DFT results

| compound | space group | case | theory | remark | result | lab value |
|---|---|---|---|---|---|---|
| Sc<sub>3</sub>Ir<sub>2</sub>Cu | Cmmm | neutral He in an interstitial position (He<sub>i</sub>), supercell size: 24 atoms, reference: pure elements | PET-MAD-S 1.6 (machine-learned potential) | - | E<sub>f</sub> 2.57 eV | - |
| Pt<sub>3</sub>Ag<sub>5</sub>(110) surface | P4/mmm | 4.0 Å slab | hybrid DFT (HSE06) | - | WF 4.98 eV | - |
| ScGe | Cmcm | - | DFT (r2SCAN) | - | a-axis lattice constant 4.005 angstrom; unit-cell parameter b 10.09 angstrom; c-axis length 3.773 angstrom | a = 4.007, b = 10.06, c = 3.762 Å (powder, diffraction, on the paper's own axes) |
| LaCuNiGe<sub>2</sub>(100) surface | I-4m2 | 4.2 Å slab | SG4 | - | computed E<sub>g</sub> 0.00 eV | - |
| V<sub>5</sub>Cr<sub>4</sub> | I4/mmm | - | DFT (r2SCAN) | - | E<sub>f</sub> 0.04 eV/atom | - |
| CaAlAsO(11-20) surface | P6<sub>3</sub>mc | 3.9 Å slab | hybrid DFT (HSE06) | - | ionization potential (IP) 5.28 eV | - |
| Nb<sub>4</sub>AlC<sub>3</sub> MAX phase | - | Co replacing Al (CoAl), 16.7% Co substitution | DFT (r2SCAN) | - | a-axis lattice constant 3.141 angstrom; c-axis length 24.20 angstrom; mean dopant–neighbour distance over the 12 closest atoms 2.996 angstrom; per-atom volume change ΔV/V<sub>0</sub> -0.400 % | - |
| Mg<sub>4</sub>ZrAg<sub>5</sub> | P4/mmm | - | AM05 | doubtful: it includes the strain energy of another functional's geometry | E<sub>f</sub> -0.20 eV/atom | - |
| fluorite CaF<sub>2</sub> | - | Ru replacing Ca (RuCa), 1 out of 8 | DFT (LDA) | - | total spin moment m<sub>s</sub> of the cell 4 Bohr magnetons; maximum local spin moment 3.392 Bohr magnetons | - |
| NbPt<sub>6</sub>In | P4/mmm | - | HSEsol | - | density of electronic states g(E) within roughly 0.4 eV on either side of the Fermi level 0.202 states/eV per atom | - |
| Ba<sub>4</sub>Nb<sub>2</sub>O<sub>9</sub> | P6<sub>3</sub>/m | Sn replacing Nb (SnNb), 1 out of 4 | N12 | - | total spin moment m<sub>s</sub> of the cell 1.001 Bohr magnetons; maximum local spin moment 0.171 Bohr magnetons | - |
| Nb<sub>2</sub>MoReS<sub>8</sub> | Imm2 | Bi replacing S (BiS) (site 3 of 4), 1 out of 16 | HSE06+D3(BJ) | doubtful: the average over energy may be far from the value at the Fermi level itself, and can even change the other way | density of electronic states g(E) within roughly 0.4 eV on either side of the Fermi level 0.222 states/eV per atom | - |
| MgTaZnSn | P-1 | - | DFT-PBEsol | - | average volume per atom 17.8 A^3/atom | - |
| Pt3Ni | Pmmm | Co substituting for Ni, 1 in 8 | DFT (r2SCAN) | - | density of electronic states g(E) within roughly 0.4 eV on either side of the Fermi level 1.133 states/eV per atom; near-E<sub>F</sub> spin polarization -31.34 %; total spin moment m<sub>s</sub> of the cell 17.48 Bohr magnetons; maximum local spin moment 2.214 Bohr magnetons | - |
| rock-salt InN | Fm-3m | Mg substituting for In, 6.25% Mg | DFT (r2SCAN) | - | a-axis lattice constant 4.646 angstrom; mean dopant–neighbour distance over the 6 closest atoms 2.324 angstrom; per-atom volume change ΔV/V<sub>0</sub> -1.041 % | - |
| Ba2Ag4SnAs3 | P-4m2 | - | optPBE-vdW | doubtful | density of electronic states g(E) within roughly 0.4 eV on either side of the Fermi level 0.346 states/eV per atom | - |
| BaPb<sub>3</sub>Se<sub>3</sub>S | I4/mmm | - | DFT-PBEsol | doubtful: the cell and its end members may not have kept one structure | BaPb<sub>3</sub>S<sub>4</sub>–BaPb<sub>3</sub>Se<sub>4</sub> mixing energy (P4/mmm endmembers as reference) 12.96 meV atom⁻¹ | - |
| B₅N₄As | Imm2 | zinc replacing boron (next to 3 N), 1 in every 25 substituted | DFT-PBEsol | - | density of electronic states g(E) within roughly 0.4 eV on either side of the Fermi level 0.037 states/eV per atom | - |
| Nb<sub>3</sub>W<sub>3</sub>PtAl | R3 | - | PBEsol+DMFT | - | computed E<sub>g</sub> 0.00 eV | - |
| Ta<sub>12</sub>Sn<sub>3</sub>Au | Fm-3 | - | DFT-PBEsol | - | E<sub>f</sub> -0.06 eV/atom | - |
| Ti<sub>10</sub>Sn<sub>7</sub> | P-31m | - | PET-OMAD-S (machine-learned potential) | - | average volume per atom 18.6 A^3/atom | - |
| PbZnSeTe | P3m1 | nanosheet, 3L | SOGGA | - | effective mass of electrons 0.19 m₀ | - |
| WMoCrC3 | P3m1 | (11-20) surface, 7.1 Å film | hybrid DFT (HSE06) | - | WF 4.37 eV | - |
| NbOsSb | F-43m | neutral interstitial Os (Os<sub>i</sub>), supercell size: 24 atoms | LAK | doubtful: the moment doesn't fit the electron count, so bands are partly filled on this k-mesh | total spin moment m<sub>s</sub> of the cell 1.778 Bohr magnetons; maximum local spin moment 0.222 Bohr magnetons | - |